DFT results

formula & symmetry & functional & remark & incompressibility [GPa] & measured \\
\hline
Al3B2P3As2 & R3m & PBEsol & - & 96 & - \\
AgCaGe & No. 194 & PBEsol & - & 57 & - \\
AuNb₂B₂ & No. 65 & PBEsol & - & 233 & - \\
Al4PAs3 & Pm & PET-OMAD-S (machine-learned potential) & - & 71 & - \\
Lu₁₀PN & No. 10 & PET-OMAD-S (machine-learned potential) & - & 52 & - \\
CrTa₅ & No. 123 & PBEsol & - & 212 & - \\
FeLu₃Sb & No. 221 & r2SCAN & - & 63 & - \\
Sc₄CS₃ & No. 139 & PBEsol & - & 115 & - \\
Cd₅ZnS₄Se₂ & No. 8 & PET-OMat-S (machine-learned potential) & - & 52 & - \\
CdFe₂Y₃ & No. 123 & HSE06 & doubtful & 58 & - \\
wurtzite cadmium(II) selenide & No. 186 & PBEsol & - & 52 & bulk modulus 53 GPa (wurtzite) \\
Hg₃La₂Sr & No. 123 & HSE06 & - & 43 & - \\
Ta3VPt4 & I4/mmm & PET-OMAD-S (machine-learned potential) & - & 264 & - \\
Ca₂V₂O₇ (calcium pyrovanadate) & No. 12 & PBEsol & - & 77 & - \\
SrRuIrGa2 & I-4m2 & PET-OMat-S (machine-learned potential) & - & 68 & - \\
KSnSb & R3m & PBEsol & - & 23 & - \\